Simulation summary

Cs3CrF7 [Pbam] / r²SCAN+U / V/N: 19.8 Å³ per atom [observed: Cs3CrF7 (P4/mbm): volume 19.99 Å³/atom (diffraction)]
Sr3Pt7B2 (strontium platinum boride) [R-3m] / r²SCAN / DOS(EF): 0.18 per eV per atom